formula, symmetry, case, method, remark, result, observed
Nb2TaC3, Immm, -, LDA, -, density of states within about 0.2 eV of the Fermi energy 0.339 states/eV per atom, -
monoclinic Cd₄MgZnSe₅Te, Cm, ε_biax = -2% in the (001) plane, r²SCAN, -, V/N 27.9 Å³ per atom, -
hexagonal scandium monosulfide, P6₃/mmc, -, PBEsol, -, density of states within about 0.2 eV of the Fermi energy 0.600 states/eV per atom; average electron speed at the Fermi level 4.029 10⁵ m/s, -
Na2ZnSnSeS3, Cm, -, HSE06, -, calculated Eg 2.13 eV, -
rhombohedral ordered Mg₀.₂Zn₀.₈Se₀.₆Te₀.₄, R3m, ε_biax = +1% in the (0001) plane, PBEsol, -, strain energy Es 1.595 meV per atom; avg. in-plane stress (+ = tension) 0.992 GPa, -
hexagonal MoNb₂N₃, P6₃/mmc, -, r²SCAN, -, V/N 10.4 Å³ per atom, -
trigonal Pt₇Ni₂, P-31m, ε_biax = +2.4% in the (11-20) plane, r²SCAN, without LO-TO splitting, highest Γ-point phonon frequency 185 cm-1, -
NbMoSSe3, P3m1, -, HSE06+D3(BJ), -, density of states within about 0.2 eV of the Fermi energy 0.349 states/eV per atom; VRH shear modulus G 42.68 GPa; E_VRH 105.3 GPa; single-crystal elastic constant C11 200.1 GPa; single-crystal elastic constant C12 57.99 GPa; single-crystal elastic constant C13 13.50 GPa, -
rhombohedral AuBiS₂, R-3m, ε_biax = -0.75% in the (0001) plane, HSE06, without LO-TO splitting, highest Γ-point phonon frequency 390 cm-1, -
h-magnesium oxide, P6₃/mmc, ε_biax = -1.5% in the (11-20) plane, r²SCAN, -, unit-cell parameter a 3.455 Å; lattice constant c 4.112 Å; ρ_calc 3.100 g cm⁻³; mean nearest-neighbor separation 2.009 Å; distance from oxygen to the closest atom in its first coordination shell 2.009 Å; maximum distance from O to its first-shell neighbors 2.056 Å, "unstrained MgO (periclase, Fm-3m): density 3.6 g/cm³ (specific gravity)"
rhombohedral BeCuP, R-3m, -, r²SCAN, doubtful, electron effective mass 0.40 m_e, -
rhombohedral In₅Ga₂N₇, R3m, -, PBEsol, -, formation energy from the elements -0.10 eV atom⁻¹, -
monoclinic Hf₃TaPd₂Si₄, Cm, -, MACE-MPA-0 (machine-learned potential), -, formation energy from the elements -0.77 eV atom⁻¹, -
HfRu4Pt, F-43m, -, HSE06, without LO-TO splitting, highest Γ-point phonon frequency 280 cm-1, -
zinc-blende magnesium selenide, -, -, SOGGA11-X, -, calculated Eg 5.58 eV, band gap 4.0 eV (zincblende)
TaN, I41md, +2.4% biaxial strain in the (001) plane, SevenNet-l3i5 (machine-learned potential), -, V/N 11.3 Å³ per atom, unstrained TaN (P6/mmm): volume 11.28 Å³/atom (diffraction)
trigonal Cd₃Hg₃S₂Se₄, P3m1, -, B3LYP, -, calculated Eg 0.77 eV, -
hexagonal Zr₂S, P6₃/mmc, -, GFN1-xTB (tight binding), -, lowest optical-branch frequency at the BZ center (negative for an imaginary mode) 40.54 cm-1, -
MgZnSSe, R3m, at 1 GPa, mTASK, -, calculated Eg 3.51 eV, -
tetragonal B₂CSe, I-42d, -, evGW0@r²SCAN, -, calculated lowest direct band-gap energy E_dir 1.667 eV, -
monoclinic Y₂ZnIn₃, Cm, -, PBEsol, -, formation energy from the elements -0.49 eV atom⁻¹, -
rhombohedral Sc₂ZnHfO₆, R3, -, HLE16, doubtful, hole effective mass (harmonic mean over directions) 2.839 m_e, -
cubic Co₂Al₃Si, Pn-3m, -, GAM, -, bulk modulus K 142 GPa, -
B2 nickel monoaluminide, -, -, WC, -, V/N 11.9 Å³ per atom, volume 11.96 Å³/atom (diffraction)
tetragonal La₂InNiB₂N₂, P-4m2, -, PBEsol, -, V/N 14.2 Å³ per atom, -
monoclinic PbSn₂ZnSeS₃, Cm, -, HSE06, doubtful, hole effective mass (harmonic mean over directions) 0.635 m_e, -
tetragonal B₂NP, P-4m2, ε_biax = -1.5% in the (110) plane, r²SCAN, -, strain energy Es 7.367 meV per atom; avg. in-plane stress (+ = tension) -9.011 GPa, -
orthorhombic Zr₂NiSb, Amm2, -, PBEsol, -, formation energy from the elements -0.59 eV atom⁻¹, -
tetragonal Pd₃Au, I4/mmm, under 4 GPa pressure, r²SCAN, -, V/N 15.2 Å³ per atom, -
tetragonal TiRhCu₂, I4/mmm, -, LDA, -, V/N 12.4 Å³ per atom, -
monoclinic Ba₂LaTaO₆, C2/m, -, M05, -, calculated Eg 6.21 eV, -
tetragonal BaPt₂As₂, I4/mmm, -, PET-OMAD-S (machine-learned potential), -, formation energy from the elements -0.72 eV atom⁻¹, -